Formula	Symmetry	Case	experiment	Method	Remark	Result
IrPdGe	P63/mmc, no. 194	-	-	PBEsol	-	calculated electronic band gap 0.00 eV
NaLaVO4	I4mm	+1.8% shear strain between [001] and [100]	-	PBE	-	mean NN distance 2.049 Å; d_min(O–first shell) 1.842 Å; distance from oxygen to the furthest atom in its first coordination sphere 2.336 Å
CoCuAl	P3m1	-	-	EAM (force field)	doubtful: it relaxed to a cell whose proportions differ from the given one's by over 8%	compression modulus 83 GPa
sodium manganese dioxide	P-1, no. 2	-	-	PBEsol	doubtful	hole conductivity effective mass (directional harmonic mean) 2.416 m_0
HfGeSi4O12	C2, no. 5	at 9 gigapascals	-	HSE06	-	calculated electronic band gap 6.36 eV
Ba2ZrSnO6	P4/mmm, no. 123	-	-	PBEsol	-	volume per atom 14.4 A^3/atom
Mg2Zn2TeSe3	Fmm2	-0.75% biaxial strain in the (001) plane	-	PBE	-	volume per atom 26.6 A^3/atom
SmCo2Si	Pnma, no. 62	-	-	PBE	-	E_f -0.44 eV per atom
ZrPtGe	F-43m, no. 216	-	-	HSEsol	-	calculated electronic band gap 1.62 eV
cesium silver antimony bromide double perovskite	Fm-3m, no. 225	-	-	LAK	-	electron effective mass m* 0.29 m_0
TiBiSc2O6	R3	-	-	PBE	doubtful: it includes the strain energy of another functional's geometry	E_f -2.71 eV per atom
ordered Si0.5Ge0.5O2	P21, no. 4	(001) in-plane biaxial strain of -3%	-	RPBE	-	electron effective mass m* 0.56 m_0
BAs	Fmm2	-	-	rVV10	-	lowest zone-centre optic mode frequency (negative when imaginary) 128.1 cm⁻¹
Ca2TiSnO6	I4/m, no. 87	-	-	LDA+U	-	calculated electronic band gap 3.39 eV
Fe4Co3Ni	Pmm2, no. 25	(010) in-plane biaxial strain of +2%	-	PBEsol	doubtful	total energy per atom referenced to zero strain 10.69 meV atom⁻¹
WVTe4	-	sheet, on the lattice of WMoTe4	-	BLYP	-	vacuum work function 4.54 eV
L12 YTl3	-	-	-	r2SCAN	doubtful	average Fermi velocity 7.393 10⁵ m/s
Zn7S4Se3	R3m, no. 160	-	-	PET-MAD-S 1.6+D3(BJ) (machine-learned potential)	-	E_f -0.96 eV per atom
pyrochlore Lu2Zr2O7	Fd-3m	-	-	MACE-MPA-0 (machine-learned potential)	-	volume per atom 13.0 A^3/atom
HfZr2N3	P-3m1, no. 164	-	-	PET-OMAD-S (machine-learned potential)	without LO-TO splitting	top zone-centre optical mode 551 cm⁻¹
Li2Ga	Cmcm	+1% biaxial strain in the (010) plane	Li2Ga (Cmcm): a = 4.562, b = 9.542, c = 4.364 Å (X-ray diffraction, on the paper's own axes)	r2SCAN	-	cell parameter a 4.551 Å; c-axis length 4.352 Å; density 3.022 g/cm³; distance from lithium to the furthest atom in its first coordination sphere 3.259 Å
BiSbTe3	R3m, no. 160	at 6 gigapascals	-	PBEsol	doubtful: the k-mesh, or the interpolation on it, may be too coarse	density of electronic states g(E) within roughly 0.2 eV on either side of the Fermi level 0.356 states/eV per atom
ordered Al0.5Ga1.5O3	R3, no. 146	(0001) in-plane biaxial strain of +3%	-	GFN1-xTB (tight binding)	-	volume per atom 10.7 A^3/atom
CsRbZrF6	P-3m1, no. 164	+1.5% uniaxial deformation along [1-100]	-	PBEsol	-	volume per atom 18.4 A^3/atom
PtPdNi2	R3m	-	-	PET-OMat-S (machine-learned potential)	-	lowest zone-centre optic mode frequency (negative when imaginary) 67.70 cm⁻¹
La4Fe3Sb8	P-4m2	-	-	PBE	-	volume per atom 26.7 A^3/atom
ordered CuIn0.5Al0.5Se2	P-3m1, no. 164	+1.5% uniaxial deformation along [11-20]	-	PET-MAD-S 1.6 (machine-learned potential)	-	volume per atom 24.2 A^3/atom
Sc2LaAlO6	R3, no. 146	at 6 gigapascals	-	PBE	-	hole conductivity effective mass (directional harmonic mean) 2.003 m_0
ordered Sc0.75In0.25N	Pm-3m, no. 221	(001) in-plane biaxial strain of -2.4%	-	PBE	-	lowest zone-centre optic mode frequency (negative when imaginary) 128.5 cm⁻¹
B4 magnesia	-	-	MgO (Fm-3m): transverse speed of sound 6.03 km/s, Debye temperature 950 K (from elastic constants, approximate value); MgO (rock salt, Fm-3m): Poisson's ratio 0.184 (293 K, Hill average of single-crystal constants, resonance), longitudinal speed of sound 9.696 km/s (293 K, Hill average of single-crystal constants, resonance)	PBEsol	-	C33 105.4 GPa; C44 61.56 GPa; Poisson's ratio (Voigt–Reuss–Hill average) 0.339; longitudinal acoustic velocity (polycrystalline average) 7.722 km/s; polycrystalline shear wave velocity 3.811 km/s; Debye temperature derived from elastic moduli 559.0 K
ordered Sb2S1.5Te1.5	C2/m, no. 12	-	-	PET-OMat-S+D3(BJ) (machine-learned potential)	-	volume per atom 28.3 A^3/atom
YGa3	Pm-3m, no. 221	-	-	PET-OMat-S (machine-learned potential)	-	volume per atom 19.8 A^3/atom